| crystal | symmetry | case | method | remark | result | measured |
|---|---|---|---|---|---|---|
| NiAs-type VS | P63/mmc | at 2.5 GPa | AM05 | - | calculated band gap 0.00 eV | - |
| Ga2In2P3Sb | Cm | same cell size and shape as In2Ga2As3Sb | r²SCAN | - | average nearest-neighbour interatomic distance 2.549 Å; avg. NN distance at the P site (4 neighbors) 2.565 Å | - |
| L12 ScIr3 | Pm-3m | at 2 GPa | GGA-PBEsol | - | average volume per atom 14.7 A^3/atom | - |
| AuBiTe | C2/c | +1.6% biaxial strain in the (001) plane | HSE | - | calculated direct gap E_g,dir 0.824 eV; E_strained − E_unstrained 2.705 meV atom⁻¹; average in-plane normal stress (+ tensile, − compressive) 0.906 GPa | - |
| Hg2MgTe4Zn | I-42m | (001)-plane biaxial strain: +2% | GGA-PBEsol | - | average volume per atom 32.9 A^3/atom | - |
| TaNbN2 | Pm | Pm order with 42% unlike pairs | SevenNet-0 (machine-learned potential) | - | shear sound speed (polycrystalline) 2.701 km s⁻¹; θ_D from the mean sound velocity 399.8 K | - |
| double perovskite La2LiO6Os | - | - | GGA-PBEsol | - | largest single-site spin moment (m_max) 1.912 μ_B | ordered moment = 1.81 μB (for Os, at 3.5 K, by neutron diffraction, on a powder) |
| CrRbSe2 | R-3m | - | HSE | - | largest single-site spin moment (m_max) 3.179 μ_B | - |
| Co2CrGe | Fm-3m | - | PET-OMat-S (machine-learned potential) | - | average volume per atom 11.9 A^3/atom | - |
| AsCrS2 | C2/m | - | HSE | - | formation energy per atom -0.46 eV/atom | - |
| Ba3Bi2MnO9 | P-3m1 | - | r²SCAN | - | length of lattice vector a 5.927 Å; length of lattice vector c 7.290 Å; theoretical density 7.703 g/cm^3; average nearest-neighbour interatomic distance 2.220 Å | - |
| Sn2Pb2SSe3 | P3m1 | at 4.5 GPa | PBE0 | - | calculated band gap 1.55 eV | - |
| Na2O4Pt3 | Immm | - | TASK | - | harmonic mean of the directional hole effective masses 0.478 m_e | - |
| GaNiPtRu | F-43m | - | MACE-MPA-0 (machine-learned potential) | - | lowest zone-centre optic mode frequency (negative when imaginary) 136.6 cm⁻¹ | - |
| CsRbH2 | P4/mmm | +1.2% biaxial strain in the (110) plane | PET-MAD-S 1.6 (machine-learned potential) | - | E_strained − E_unstrained 0.781 meV atom⁻¹; average in-plane normal stress (+ tensile, − compressive) 0.396 GPa | - |
| BrI2NbO | C2/m | P = 4 GPa | r2SCAN+D3(BJ) | - | calculated direct gap E_g,dir 1.010 eV | - |
| CuC2N3 (copper(I) dicyanamide) | Pnma | (001)-plane biaxial strain: +2% | HSE | doubtful: it relaxed to a cell whose proportions differ from the given one's by over 8% | calculated direct gap E_g,dir 4.797 eV; E_strained − E_unstrained 0.050 meV atom⁻¹; average in-plane normal stress (+ tensile, − compressive) 0.319 GPa | - |
| Mg3Y3PtCu2 | P-62m | - | OFR2 | - | average DOS within approximately ±0.2 eV of the Fermi level 0.991 states/eV per atom | - |
| Br2Cl4SeTl2 | I4/mmm | (001)-plane biaxial strain: +3% | PET-OMat-S (machine-learned potential) | - | E_strained − E_unstrained 2.806 meV atom⁻¹; average in-plane normal stress (+ tensile, − compressive) 0.458 GPa | - |
| Nb3S8Ti | P-3m1 | (0001)-plane biaxial strain: -3% | rev-vdW-DF2 | - | calculated band gap 0.00 eV | - |
| LiCoSi2O6 | R3 | - | GGA-PBEsol | - | calculated band gap 1.66 eV | - |
| Bi4GeSe8Sn | - | two-dimensional structure, ε_biax = +4% in plane | BLYP+D3(BJ) | doubtful | work function Φ 5.57 eV | - |
| N3ScW | C2/m | - | MACE-MPA-0 (machine-learned potential) | doubtful: it relaxed to a cell whose proportions differ from the given one's by over 8% | lowest zone-centre optic mode frequency (negative when imaginary) 62.41 cm⁻¹ | - |
| FeNiPt2 | P4/mmm | (001)-plane biaxial strain: -1.5% | PET-OMat-S (machine-learned potential) | - | average volume per atom 13.2 A^3/atom | - |